Task: estimate the PBEsol+D3 result for ZnIn₂SnO₆ (#146) (under uniaxial strain of -1.2% in the [0001] direction).
Answer: calculated E_gap 1.0 eV

Q: What does vdW-DF3-opt1 give for BePbZnCdS4 (I-4)?
A: The effective mass of electrons is 0.55 m₀.

Q: What does PET-OMAD-S (machine-learned potential) give for ordered SiSe₀.₅S₁.₅ (#5)?
A: The ΔHf is -0.6 eV atom⁻¹.

Task: estimate the HSE06 result for WCo₄Al₃ (#139).
Answer: calculated E_gap 0.0 eV

Q: What does PBEsol give for ordered AlP₀.₂₅As₀.₅Sb₀.₂₅ (#111)?
A: The effective mass of electrons is 0.18 m₀.

Task: estimate the r2SCAN result for ordered ZrNb₀.₅Ta₀.₅N₂ (#25).
Answer: calculated E_gap 0.0 eV

Task: estimate the r²SCAN+D4 result for K₃H₂F (#139).
Answer: average high-frequency dielectric constant 2.359, static refractive index n(0) averaged over directions 1.536 and optical anisotropy Δn (ne − no) -0.008

Task: estimate the HSE06 result for Na₂Ga₂OSe₃ (#5) (under uniaxial strain of -0.5% in the [010] direction).
Answer: calculated E_gap 2.8 eV

Q: What does PBEsol+U give for NiY₂GeO₆ (#148)?
A: The largest on-site spin moment is 1.741 μB.

Task: estimate the PBEsol+DMFT result for Ba₂CrNbS₅O (#107) (remark: not the ground state).
Answer: long-time d-shell moment in the paramagnet (maximum over sites) 3.083 μB and largest instantaneous d-electron local moment 3.309 μB

Task: estimate the PET-OMat-S (machine-learned potential) result for ZrAgGa (#194).
Answer: mean atomic volume 19 A^3/atom

Q: What does optB86b-vdW give for Y6NbSe12 (R-3)?
A: The density of states within about 0.4 eV of the Fermi energy is 0.498 states/eV per atom.

Q: What does HSE06 give for In3AlN2Sb2 (Cm) (remark: doubtful: it includes the strain energy of another functional's geometry)?
A: The ΔHf is 0.1 eV atom⁻¹.

Task: estimate the r2SCAN result for NbNi₃ (#221).
Answer: net spin moment 0.2 μB/atom

Q: What does r2SCAN give for MgTiIrAl (F-43m) (+1.6% biaxial strain in the (001) plane)?
A: The elastic strain energy is 4.238 meV/atom and the ⟨σ∥⟩ (tension positive) is 2.945 GPa.

Q: What does MS-PBEl give for MoOBr2I2 (C2/m) (-0.75% biaxial strain in the (001) plane)?
A: The calculated E_gap is 0.0 eV.

Q: What does LDA give for Ge8SiC (Imm2) (remark: doubtful: it includes the strain energy of another functional's geometry)?
A: The ΔHf is 0.3 eV atom⁻¹.

Q: What does SevenNet-0 (machine-learned potential) give for CuPd₂In₃ (#164) (remark: without LO-TO splitting)?
A: The highest optical phonon frequency at Γ is 142 cm-1.

Q: What does r²SCAN+rVV10 give for SnTi₂Se₆ (#12)?
A: The shear modulus (VRH average) is 17.40 GPa, the VRH Young's modulus is 44.50 GPa and the isotropic Poisson ratio (VRH) is 0.279.

Task: estimate the r2SCAN result for La4Ti3O12 (R-3) (+0.75% biaxial strain in the (0001) plane).
Answer: a-axis length 5.604 Å, c 26.06 Å, calculated density 6.264 g cm⁻³, average distance from each atom to its closest neighbor 2.026 Å, shortest La–neighbor distance in the first coordination shell 2.436 Å and d_max from La to its first coordination shell 2.811 Å
Experimentally, unstrained La4Ti3O12 (R-3) has a = 5.561, c = 26.24 Å (neutron powder diffraction refinement).

Task: estimate the r2SCAN result for Ti₃Ir₂CuGaAl₂ (#38).
Answer: density of states within about 0.2 eV of the Fermi energy 0.414 states/eV per atom

Q: What does HSE06 give for GePb₂Te₃ (#164) (6 GPa)?
A: The a-axis length is 4.300 Å, the c is 10.70 Å, the calculated density is 8.428 g cm⁻³, the average distance from each atom to its closest neighbor is 3.023 Å, the shortest Pb–neighbor distance in the first coordination shell is 3.124 Å and the d_max from Pb to its first coordination shell is 3.135 Å.

Task: estimate the PET-OMat-S (machine-learned potential) result for Ba3SrAg4Se6 (Cm) (-1% biaxial strain in the (100) plane) (remark: without LO-TO splitting).
Answer: highest optical phonon frequency at Γ 167 cm-1

Q: What does PBEsol give for B₄PAs₂Sb (#160) (+1% biaxial strain parallel to (112̄0), zero out-of-plane strain)?
A: The lowest zone-center optical phonon frequency (negative if imaginary) is 89.64 cm-1.